PBE run on MnP-type nickel monosilicide [No. 62] finished: lattice parameter a = 5.143 Å, length of lattice vector b = 3.391 Å, unit-cell parameter c = 5.602 Å, theoretical density = 5.899 g cm⁻³, mean nearest-neighbour (NN) spacing = 2.287 Å, minimum interatomic distance = 2.287 Å [experimental value: a = 5.175, b = 3.332, c = 5.609 Å (diffraction, on the paper's own axes), density = 5.86 g/cm³ (B31 (MnP type))]
LDA run on GeSb₂Se₄ [No. 166], (101̄1) facet, 10.6 Å film (remark: doubtful) finished: electronic density of states near the Fermi level (within about 0.2 eV) = 0.421 states/eV per atom